MgTiO3 (No. 99)
functional: MACE-MPA-0+D3(BJ) (machine-learned potential)
formation energy from the elements: -2.91 eV per atom
measured: MgTiO3 (R-3): formation enthalpy -1570 kJ/mol, or -3.26 eV/atom (298 K, Kubaschewski's thermochemical tables)

BiVBr6, sheet, +2% uniaxial strain along a shortest lattice vector
functional: DFT-HSE06
computed electronic band gap: 2.33 eV

Bi2Te3, nanosheet, in-plane strain: +0.5%, biaxial
functional: DFT-PBEsol
valence band maximum below the vacuum level: 5.43 eV

MoCl3, nanosheet, in-plane strain: +3.6%, biaxial
functional: MACE-MPA-0 (machine-learned potential)
energy relative to the unstrained structure: 5.682 meV/atom
average in-plane stress (tensile positive): 0.677 N/m

Ba3Mg2Bi3 (P-4m2), on the lattice of Ba3La2Bi3
functional: MS2
N(E) within ~0.2 eV of EF: 0.505 states/eV per atom

Sr3Ni3SbAs2 (No. 109)
functional: DFT-PBE
lattice constant a: 4.333 Å
lattice parameter c: 43.50 Å

Ni4SnSi (P-6m2)
functional: SevenNet-l3i5 (machine-learned potential)
lowest optical phonon frequency at Γ (imaginary shown as negative): -70.79 cm⁻¹

w-BN (P63mc)
functional: DFT-PBEsol
average volume per atom: 5.9 A^3/atom
measured: BN (F-43m): volume 5.91 Å³/atom (diffraction)

vacancy-ordered double perovskite Cs2PdBr6 (No. 225)
functional: DFT-PBEsol
conduction-band effective mass: 0.51 m_e

Li2TlAl (No. 225)
functional: r²SCAN+rVV10
remark: doubtful; without LO-TO splitting
highest-frequency Γ mode without LO–TO splitting: 330 cm⁻¹

Sr2HfSnO6 (No. 87)
functional: DFT-PBEsol
average volume per atom: 13.4 A^3/atom

LiF (No. 216)
functional: DFT-PBE
total (electronic + ionic) dielectric constant: 4.5
measured: LiF (Fm-3m): static permittivity 8.5 (4.2 K)

rock-salt TaC, uniaxial [001] strain of -1.5%
functional: DFT-PBEsol
theoretical density: 14.78 g/cc
mean nearest-neighbor separation: 2.188 Å
minimum first-shell distance around C: 2.188 Å
d_max from C to its first coordination shell: 2.226 Å
average Poisson strain: 0.179 %
measured: unstrained TaC (cubic, Fm-3m): density 14.5 g/cm³ (293 K)

HfTa (No. 166)
functional: MACE-MPA-0 (machine-learned potential)
average volume per atom: 20.2 A^3/atom

NbTa (No. 221)
functional: MACE-MPA-0 (machine-learned potential)
average volume per atom: 18.3 A^3/atom

Sn4GeSTe4 (No. 160), +1% (11-20) biaxial strain
functional: DFT-PBE
energy relative to the unstrained structure: 0.992 meV/atom
average in-plane stress (tensile positive): 0.555 GPa